{"compound": "RuCu", "space_group": "Pm-3m, no. 221", "system": "at 12 GPa", "method": "PW91", "average DOS within approximately ±0.2 eV of the Fermi level [states/eV per atom]": 1.206, "⟨vF⟩ [10⁵ m/s]": 3.912}
{"compound": "PdNiPb", "space_group": "P4/nmm, no. 129", "system": "fixed PdNiGe cell", "method": "GGA-PBEsol", "average DOS within approximately ±0.2 eV of the Fermi level [states/eV per atom]": 0.225, "directionally averaged bare plasma frequency [eV]": 3.810, "ωp (basal plane) [eV]": 3.951, "ωp ∥ c [eV]": 3.511, "directionally averaged resistivity–mean free path product [10⁻¹⁶ Ω m²]": 20.68, "ab-plane ρ × λ [10⁻¹⁶ Ω m²]": 18.40}
{"compound": "HgZnGaSb2", "space_group": "P2/m, no. 10", "method": "GGA-PBE", "average DOS within approximately ±0.2 eV of the Fermi level [states/eV per atom]": 0.418}
{"compound": "PtCo3SiS2", "space_group": "R-3m, no. 166", "method": "DFT-LDA", "average DOS within approximately ±0.2 eV of the Fermi level [states/eV per atom]": 1.091, "spin polarization around the Fermi energy [%]": 0.91, "maximum local spin moment [μ_B]": 0.447}
{"compound": "NaGaSeTe", "space_group": "P63mc, no. 186", "method": "r2SCAN+D3(BJ)", "average DOS within approximately ±0.2 eV of the Fermi level [states/eV per atom]": 0.948}
{"compound": "B2 MgAg", "space_group": "Pm-3m, no. 221", "system": "+3% biaxial strain parallel to (001), zero out-of-plane strain", "method": "TPSS", "average DOS within approximately ±0.2 eV of the Fermi level [states/eV per atom]": 0.288, "⟨vF⟩ [10⁵ m/s]": 12.47, "E(ε) − E(0) [meV per atom]": 13.66, "mean in-plane normal stress in the tension-positive convention [GPa]": 3.820}
{"compound": "HfWN2", "space_group": "P-6m2, no. 187", "system": "at 2 GPa", "method": "DFT-LDA", "average DOS within approximately ±0.2 eV of the Fermi level [states/eV per atom]": 0.245, "⟨vF⟩ [10⁵ m/s]": 2.875}
{"compound": "TiTaGe2", "space_group": "Cmmm, no. 65", "method": "GGA-PBEsol", "average DOS within approximately ±0.2 eV of the Fermi level [states/eV per atom]": 0.512, "⟨vF⟩ [10⁵ m/s]": 4.414}
{"compound": "FePtNi6", "space_group": "Pmm2, no. 25", "system": "biaxial ε∥ = -1%, (001) plane", "method": "GGA-PBE", "average DOS within approximately ±0.2 eV of the Fermi level [states/eV per atom]": 1.284, "spin polarization around the Fermi energy [%]": -71.92, "maximum local spin moment [μ_B]": 2.921, "E(ε) − E(0) [meV per atom]": 2.311, "mean in-plane normal stress in the tension-positive convention [GPa]": -3.237}
{"compound": "AlB2-type niobium diboride", "system": "+2.4% biaxial strain parallel to (0001), zero out-of-plane strain", "method": "optB88-vdW", "average DOS within approximately ±0.2 eV of the Fermi level [states/eV per atom]": 0.370, "⟨vF⟩ [10⁵ m/s]": 7.590, "E(ε) − E(0) [meV per atom]": 21.84, "mean in-plane normal stress in the tension-positive convention [GPa]": 14.71}
{"compound": "ZrSeTe", "system": "sheet, +2% uniaxial strain in its plane, at right angles to a shortest lattice vector, other dimensions held", "method": "WC", "average DOS within approximately ±0.2 eV of the Fermi level [states/eV per atom]": 0.239}
{"compound": "Ru5Co4Ni", "space_group": "P4/mmm, no. 123", "method": "GGA-PBE", "average DOS within approximately ±0.2 eV of the Fermi level [states/eV per atom]": 1.564, "spin polarization around the Fermi energy [%]": -36.50, "maximum local spin moment [μ_B]": 1.328}
{"compound": "AuBi3", "space_group": "P4/mmm, no. 123", "method": "GGA-PBEsol", "average DOS within approximately ±0.2 eV of the Fermi level [states/eV per atom]": 0.473}
{"compound": "Sb2RuFeO6", "space_group": "C2/m, no. 12", "system": "at 10 GPa", "method": "GGA-PBE", "average DOS within approximately ±0.2 eV of the Fermi level [states/eV per atom]": 0.679, "spin polarization around the Fermi energy [%]": -45.15}
{"compound": "silver", "space_group": "Fm-3m, no. 225", "measured": "shear modulus 30.3 GPa (293 K, isotropic aggregate), Young's modulus 82.7 GPa (isotropic), C11 124 GPa (fcc, 298 K), C12 93.7 GPa (single crystal, 300 K, adiabatic)", "method": "GGA-PBE", "average DOS within approximately ±0.2 eV of the Fermi level [states/eV per atom]": 0.275, "⟨vF⟩ [10⁵ m/s]": 13.94, "G_Hill [GPa]": 25.92, "polycrystalline Young's modulus (Hill) [GPa]": 70.74, "single-crystal elastic constant C11 [GPa]": 101.4, "single-crystal elastic constant C12 [GPa]": 80.04}
{"compound": "Au2Na", "space_group": "Fd-3m, no. 227", "method": "GGA-PBEsol", "average DOS within approximately ±0.2 eV of the Fermi level [states/eV per atom]": 0.232, "Hill-averaged Poisson ratio": 0.336, "longitudinal acoustic velocity (polycrystalline average) [km/s]": 3.354, "isotropic aggregate VS [km/s]": 1.667, "elastic Debye temperature θD [K]": 204.9}
{"compound": "SnSi6C3", "space_group": "Cm", "system": "at 6 GPa", "method": "r²SCAN", "average DOS within approximately ±0.2 eV of the Fermi level [states/eV per atom]": 0.189}
{"compound": "BiTaS2Se2", "space_group": "Cm, no. 8", "system": "[010] axis strained uniaxially by -1.5%", "method": "GGA-PBE", "average DOS within approximately ±0.2 eV of the Fermi level [states/eV per atom]": 0.294}
{"compound": "scandium monotelluride", "space_group": "Fm-3m, no. 225", "method": "GGA-PBE", "average DOS within approximately ±0.2 eV of the Fermi level [states/eV per atom]": 0.794, "⟨vF⟩ [10⁵ m/s]": 5.359, "G_Hill [GPa]": 27.95, "polycrystalline Young's modulus (Hill) [GPa]": 73.12, "single-crystal elastic constant C11 [GPa]": 155.0, "single-crystal elastic constant C12 [GPa]": 17.77}
{"compound": "InGaAs2N4", "space_group": "P3m1, no. 156", "method": "GGA-PBEsol", "average DOS within approximately ±0.2 eV of the Fermi level [states/eV per atom]": 0.130}
{"compound": "TiW2NbSi4", "space_group": "Pmm2, no. 25", "system": "[100] axis strained uniaxially by +2.4%", "method": "revTPSS", "average DOS within approximately ±0.2 eV of the Fermi level [states/eV per atom]": 0.505}
{"compound": "alpha-tin", "space_group": "Fd-3m, no. 227", "measured": "C11 69 GPa (gray tin, 300 K), C12 33 GPa (inelastic neutron scattering data), C44 36.2 GPa (inelastic neutron scattering); Sn (I41/amd): shear modulus 18.4 GPa (cast), Young's modulus 44.3 GPa (tensile)", "method": "SCAN", "average DOS within approximately ±0.2 eV of the Fermi level [states/eV per atom]": 0.072, "G_Hill [GPa]": 23.07, "polycrystalline Young's modulus (Hill) [GPa]": 58.49, "single-crystal elastic constant C11 [GPa]": 63.41, "single-crystal elastic constant C12 [GPa]": 31.15, "single-crystal elastic constant C44 [GPa]": 29.33}
{"compound": "HfNb4C2N3", "space_group": "R3m, no. 160", "method": "r2SCAN+rVV10", "average DOS within approximately ±0.2 eV of the Fermi level [states/eV per atom]": 0.314}
{"compound": "Pt3PdGe2Si2", "space_group": "Pm, no. 6", "system": "[001] axis strained uniaxially by +0.8%", "method": "DFT-LDA", "average DOS within approximately ±0.2 eV of the Fermi level [states/eV per atom]": 0.262}